DFT results

formula, symmetry, case, theory, remark, result, measured
YInSe3, P3m1, "substitutional Te impurity at the Se site (next to 1 In), site fraction 1/27", optB86b-vdW, -, calculated largest spacing between adjacent energy levels near the Fermi level 0.491 eV; calculated energy separation between the highest filled and lowest empty states 0.491 eV, -
RuCd2C6N6, P-31m, "substitutional Ga impurity at the Cd site, site fraction 1/6", HSE06, -, calculated largest spacing between adjacent energy levels near the Fermi level 2.361 eV; calculated energy separation between the highest filled and lowest empty states 0.854 eV; net magnetic moment of the simulation cell (spin only) 1 Bohr magnetons; largest on-site spin moment 0.298 Bohr magnetons, -
chalcopyrite AgAlS2, I-42d, "Hf substituting for Ag, 1 in 8", r2SCAN50, doubtful: the cell isn't fully relaxed, calculated largest spacing between adjacent energy levels near the Fermi level 2.693 eV; calculated energy separation between the highest filled and lowest empty states 0.000 eV; net magnetic moment of the simulation cell (spin only) 3 Bohr magnetons; largest on-site spin moment 1.113 Bohr magnetons, "undoped AgAlS2 (I-42d): band gap = 3.19 eV (single crystal, 300 K, thermoreflectance)"
Cs2Sb, Pnma, "neutral Cs monovacancy (11-fold site), supercell of 48 atoms", r2SCAN+rVV10, -, calculated largest spacing between adjacent energy levels near the Fermi level 0.530 eV; calculated energy separation between the highest filled and lowest empty states 0.000 eV, -
LaO2, Immm, -, r2SCAN+D3(BJ)-ATM, -, calculated largest spacing between adjacent energy levels near the Fermi level 3.398 eV; calculated energy separation between the highest filled and lowest empty states 3.398 eV, -
Ca2GeS4, P21, "substitutional Se impurity at the S site (site 3 of 4), site fraction 1/16", rev-vdW-DF2, -, calculated largest spacing between adjacent energy levels near the Fermi level 2.297 eV; calculated energy separation between the highest filled and lowest empty states 2.297 eV, -
wurtzite CdSe, P63mc, -, DD-RSH-CAM, "doubtful: differences from other cells or methods may come from unequal k-meshes, smearings or other settings", calculated largest spacing between adjacent energy levels near the Fermi level 1.973 eV; calculated energy separation between the highest filled and lowest empty states 1.973 eV, band gap = 1.7 eV (bulk)
YScN2, P2/m, "substitutional O impurity at the N site (site 2 of 4), site fraction 1/12", HSE06, -, calculated largest spacing between adjacent energy levels near the Fermi level 0.978 eV; calculated energy separation between the highest filled and lowest empty states 0.000 eV, -
Ba2TiSnO6, Amm2, "Sr substituting for Ba, 1 in 6", HSE06, -, calculated largest spacing between adjacent energy levels near the Fermi level 3.908 eV; calculated energy separation between the highest filled and lowest empty states 3.908 eV, -
InFeB2O6, R-3, "substitutional Zn impurity at the In site, site fraction 1/4", HSE06, "not the ground state; doubtful: the run may have ended in a false, metastable or unconverged electronic or spin state", calculated largest spacing between adjacent energy levels near the Fermi level 2.936 eV; calculated energy separation between the highest filled and lowest empty states 0.000 eV, -
MgSnGe2O6, R3, "Ga substituting for Ge (site 2 of 2), 1 in 8", HSE06, -, calculated largest spacing between adjacent energy levels near the Fermi level 3.552 eV; calculated energy separation between the highest filled and lowest empty states 0.000 eV, -
Ga8RhSe7, P-3m1, two widely spaced dopants, r2SCAN, -, calculated largest spacing between adjacent energy levels near the Fermi level 0.947 eV; calculated energy separation between the highest filled and lowest empty states 0.000 eV, -